HSE06 run on CdZn2Se2Te (Cm), Cl atom occupying a Se lattice site (Cl_{Se}) (next to 4 Zn), 1 in 12 finished: theoretical max. energy gap near EF = 1.676 eV, theoretical energy of the lowest unoccupied state relative to the highest occupied state = 0.000 eV
HSE06 run on AgBiOSe (P4/nmm), neutral Ag interstitial (Ag_{i}), 32-atom cell finished: theoretical max. energy gap near EF = 1.316 eV, theoretical energy of the lowest unoccupied state relative to the highest occupied state = 0.000 eV; vs lab value: undoped AgBiOSe (P4/nmm): band gap = 0.96 eV (powder, optical characterization)